PET-OMat-S (machine-learned potential) gives Ti2WIn [P4/mmm] (uniaxial ε_[110] = +3%, ε⊥ = 0) an energy relative to the unstrained cell of 11.81 meV/atom and a uniaxial stress, positive in tension of 6.844 GPa. DFT (r2SCAN) predicts that rubidium hexachloroplumbate [P-3m1] has a volume of 30.2 Å³ per atom. Experimentally, Rb2PbCl6 (Fm-3m) has a volume of 29.43 Å³/atom (diffraction). optB88-vdW+U predicts that LuAuO2 [P63/mmc] has a hole mass (harmonic mean over directions) of 0.744 m_e. hybrid DFT (HSE06) gives SrAg2O2 [P-3m1] a volume of 16.0 Å³ per atom. DFT (r2SCAN) predicts that YAuZnAl2 [I4mm] (on the lattice of YCuZnAl2) has a resistivity times mean free path, ρλ (along c) of 14.06 10⁻¹⁶ Ω m². AM05 gives CdYZn4 [P6/mmm] an energy of formation of -0.25 eV per atom. SCAN+rVV10 gives Sn3As2P [C2/m] (remark: doubtful: the gap is so narrow that the bands may be inverted) a hole mass (harmonic mean over directions) of 0.140 m_e. MACE-MPA-0 (machine-learned potential) predicts that ordered Ga0.25Sc0.25In0.5N [Cmmm] has a volume of 11.9 Å³ per atom.